Computed values

F6Na2NiPd (Pc), transition: Néel by r²SCAN+U fit to orders, mean field => mean-field Néel temperature T_N from energy mapping 364 K
CsI3Ni (Pm-3m) by r²SCAN+rVV10 fit to orders, mean field => mean-field Néel temperature T_N from energy mapping 879 K
Cl3NiTl (Pm-3m), transition: Néel by r²SCAN+U fit to orders, mean field => mean-field Néel temperature T_N from energy mapping 485 K
Cs2FeNiO4 (C2), transition: Néel by r²SCAN+U fit to orders, mean field => mean-field Néel temperature T_N from energy mapping 1405 K
CoK2O3 (Cmcm), transition: Néel by r²SCAN+U fit to orders, mean field => mean-field Néel temperature T_N from energy mapping 147 K
MnO3Tc (R3c), transition: Néel by r²SCAN+U fit to orders, mean field => mean-field Néel temperature T_N from energy mapping 657 K
CoF3 (Cmmm), transition: Néel by r²SCAN+U fit to orders, mean field => mean-field Néel temperature T_N from energy mapping 888 K
Mn2CrO6 (P-1), transition: Néel by r²SCAN+U fit to orders => mean-field Néel temperature T_N from energy mapping 247 K, θCW (fit to energies of magnetic configurations) 143 K, magnon bandwidth from energy mapping 130 meV, spin-wave velocity (total-energy mapping) 4.6 km/s
MnF2 (Pbcn), transition: Néel by r²SCAN+U fit to orders, mean field => mean-field Néel temperature T_N from energy mapping 75 K
BaBi2Mn2 (I4/mmm), transition: Néel by r²SCAN+rVV10 fit to orders => mean-field Néel temperature T_N from energy mapping 843 K, θCW (fit to energies of magnetic configurations) -1319 K, magnon bandwidth from energy mapping 94 meV, spin-wave velocity (total-energy mapping) 31.0 km/s; vs experimental value: highest magnon energy = 55 meV (at 4 K, by inelastic neutron scattering, on coaligned single crystals)
ilmenite-type Cl3MnNa by r²SCAN+U+rVV10 fit to orders, mean field => mean-field Néel temperature T_N from energy mapping 16 K
As2BaFe2O8 (P1), transition: Néel by r²SCAN+U fit to orders, mean field => mean-field Néel temperature T_N from energy mapping 104 K
FeNiO5P (C2/c), transition: Néel by r²SCAN+U fit to orders => mean-field Néel temperature T_N from energy mapping 361 K, θCW (fit to energies of magnetic configurations) -313 K, magnon bandwidth from energy mapping 52 meV, spin-wave velocity (total-energy mapping) 17.5 km/s
Cl2Mn (I-42d) by r²SCAN+U+rVV10 fit to orders, mean field => mean-field Néel temperature T_N from energy mapping 195 K
CrF5MnO (P1), transition: Néel by r²SCAN+rVV10 fit to orders, mean field => mean-field Néel temperature T_N from energy mapping 621 K
Cl3CoTl (Pnma), transition: Néel by r²SCAN+U+rVV10 fit to orders => mean-field Néel temperature T_N from energy mapping 299 K, θCW (fit to energies of magnetic configurations) -357 K, magnon bandwidth from energy mapping 52 meV, spin-wave velocity (total-energy mapping) 22.2 km/s
orthorhombic CrVO4 (Cmcm), transition: Néel by r²SCAN+U fit to orders => mean-field Néel temperature T_N from energy mapping 41 K, θCW (fit to energies of magnetic configurations) -28 K, magnon bandwidth from energy mapping 11 meV, spin-wave velocity (total-energy mapping) 2.6 km/s
CoNa2O3 (Cmc21), transition: Néel by r²SCAN fit to orders, mean field => mean-field Néel temperature T_N from energy mapping 1351 K
MnO (Cmc21), transition: Néel by r²SCAN+U fit to orders, mean field => mean-field Néel temperature T_N from energy mapping 566 K
AgCl3Co2Se (P2221), transition: Néel by r²SCAN fit to orders, mean field => mean-field Néel temperature T_N from energy mapping 226 K
BrMn (R-3m) by r²SCAN+U+rVV10 fit to orders, mean field => mean-field Néel temperature T_N from energy mapping 1938 K
CrThN3 (P4mm), transition: Néel by r²SCAN fit to orders, mean field => mean-field Néel temperature T_N from energy mapping 278 K
Tl3CrCl5 (C2/c), transition: Néel by r²SCAN+U+rVV10 fit to orders, mean field => mean-field Néel temperature T_N from energy mapping 21 K
Cl6FeLiTl2 (P4/mbm), transition: Néel by r²SCAN+U+rVV10 fit to orders, mean field => mean-field Néel temperature T_N from energy mapping 557 K
Cl5K2Mn (P4/mmm), transition: Néel by r²SCAN+U fit to orders, mean field => mean-field Néel temperature T_N from energy mapping 211 K
Cl4MnRb2 (I4/mmm) by r²SCAN+U+rVV10 fit to orders, mean field => mean-field Néel temperature T_N from energy mapping 123 K
BrCl5CrMn2 (Pmn21), transition: Néel by r²SCAN+U+rVV10 fit to orders, mean field => mean-field Néel temperature T_N from energy mapping 108 K
ZnFeOCl3 (P-4m2), transition: Néel by r²SCAN+U+rVV10 fit to orders, mean field => mean-field Néel temperature T_N from energy mapping 537 K
4H-MnO3Sr, transition: Néel by r²SCAN+U fit to orders, mean field => mean-field Néel temperature T_N from energy mapping 261 K
Cl6MnNiTl2 (P4/mmm) by r²SCAN+U+rVV10 fit to orders, mean field => mean-field Néel temperature T_N from energy mapping 399 K
CCl2Cr2 (P-3m1), transition: Néel by r²SCAN+rVV10 fit to orders, mean field => mean-field Néel temperature T_N from energy mapping 2690 K
FeGa4N5 (C2), transition: Néel by r²SCAN+rVV10 fit to orders, mean field => mean-field Néel temperature T_N from energy mapping 1764 K